## yttrium iron fluoride (YFeF$_6$) (Fm$\bar{3}$m, #225)
DFT (PBEsol) results
remark: doubtful
average electron effective mass: 4.14 m_e

## scandium copper germanide (ScCuGe) (P$\bar{6}$2m, #189)
DFT (r2SCAN) results
lattice constant a: 6.499 Å
unit cell dimension c: 3.961 Å
lab value: a = 6.518 Å (Guinier powder X-ray diffraction)